Simulation summary

| Formula | Space group | Case | Functional | Remark | Result | expt. |
|---|---|---|---|---|---|---|
| Rb2YSbTe4 | P2/m | - | DFT-PBEsol | - | static dielectric constant 22 | - |
| intermetallic Ba4ZnBi5 | C2/m | - | PET-MAD-S 1.6 (machine-learned potential) | - | volume 38 Å³ per atom | - |
| Ba3Sr3O2Se4 | C2 | - | DFT-r2SCAN | - | mean electron effective mass 0.60 electron masses | - |
| lanthanum nickel boride LaNiB2 | Amm2 | - | DFT-PBEsol | - | volume 15 Å³ per atom | - |
| tellurium disulfide (TeS2) | R-3m | uniaxial strain ∥ [11-20]: +3.6% | DFT (LDA) | - | energy relative to the unstrained cell 7.280 meV/atom; uniaxial stress, positive in tension 2.592 GPa | - |
| intermetallic AuInPd2 | P4/mmm | - | DFT-PBEsol | - | formation energy -0.4 eV per atom | - |
| scandium yttrium oxide ScYO3 | P2_1/m | - | DFT-HSE06 | - | formation energy -3.5 eV per atom | - |
| gallium aluminum nitride GaAlN2 | R3m | uniaxial strain ∥ [11-20]: +0.5% | PBEsol on HSE06 bands with spin–orbit coupling | doubtful: the differences between the cells may be largely numerical noise or rounding | electron mobility at 300 K (mean over directions) 1458 cm²/(V s); electron mobility at 300 K (along the stress) 1532 cm²/(V s) | Al0.5Ga0.5N (alloy, P63mc): electron mobility = 33.6 cm²/(V s) (film, doped, 1.4e+18 carriers per cm³, 295 K, Hall mobility, van der Pauw Hall effect) |
| Sr3OSe2 | P-3m1 | - | MS2 | doubtful: it includes the strain energy of another functional's geometry | formation energy -2.2 eV per atom | - |
| silver nitrate (AgNO3) | R3c | - | DFT-HSE06 | - | computed band gap 3.2 eV | - |
| Cd3Mg4S6Se | R3m | - | DFT (LDA) | - | mean electron effective mass 0.17 electron masses | - |
| intermetallic Nb3Co4Cu | I4/mmm | same cell size and shape as Nb3Ru4Cu | DFT-r2SCAN | without LO-TO splitting | highest zone-center phonon frequency 202 cm⁻¹ | - |
| Ag6In | C2/m | - | r2SCAN+SOC | - | density of states within about 0.4 eV of the Fermi level 0.268 states/eV per atom | - |
| Mg3Hf2ZrIr3In3 | Imm2 | - | DFT-r2SCAN | - | volume 18 Å³ per atom | - |
| In2GaNSb2 | P-4m2 | - | DFT-r2SCAN | - | lowest optical phonon at the zone centre (negative if imaginary) 27.58 cm⁻¹ | - |
| cesium potassium lead fluoride CsKPbF6 | P3m1 | - | vdW-DF3-opt2 | doubtful | hole mass (harmonic mean over directions) 4.722 m_e | - |
| face-centered cubic platinum | - | -0.5% (110) biaxial strain | r2SCAN+SOC | - | density of states within about 0.2 eV of the Fermi level 1.574 states/eV per atom; mean Fermi velocity 4.139 10⁵ m/s; Drude plasma energy (mean over directions) 7.614 eV; resistivity times mean free path, ρλ (mean over directions) 4.327 10⁻¹⁶ Ω m²; energy relative to the unstrained cell 0.554 meV/atom; mean in-plane stress, positive in tension -1.185 GPa | unstrained Pt (Fm-3m): plasma energy = 5.15 eV (Drude fit by eye to infrared optical constants) |
| lead cadmium sulfide Pb4CdS5 | R-3m | same cell size and shape as Pb4CdSe5 | B1WC | - | computed smallest direct gap 1.294 eV | - |
| V2Al3 | C2/m | - | DFT-HSE06 | - | bulk modulus 141 GPa | - |
| Ba4N2BrI | R-3m | - | DFT (LDA) | - | mean electron effective mass 0.52 electron masses | - |
| yttrium hafnium tantalum oxide YHf2TaO8 | I-4m2 | - | MACE-MPA-0 (machine-learned potential) | without LO-TO splitting | highest zone-center phonon frequency 878 cm⁻¹ | - |
| cadmium tin telluride Cd3Sn2Te5 | C2/m | - | DFT-PBEsol | without LO-TO splitting | highest zone-center phonon frequency 122 cm⁻¹ | - |
| Ca4Te3O | Pm-3m | - | SOGGA | - | hole mass (harmonic mean over directions) 0.472 m_e; shear modulus (Hill average) 28.73 GPa; Young's modulus (Hill average) 71.14 GPa; highest zone-centre vibration of the computed cell 234.8 cm⁻¹; Poisson's ratio (Hill average) 0.238; longitudinal speed of sound in a polycrystal 4.466 km/s | - |
| intermetallic Ta4Cr | R-3m | - | DFT-r2SCAN | - | density of states within about 0.2 eV of the Fermi level 1.064 states/eV per atom | - |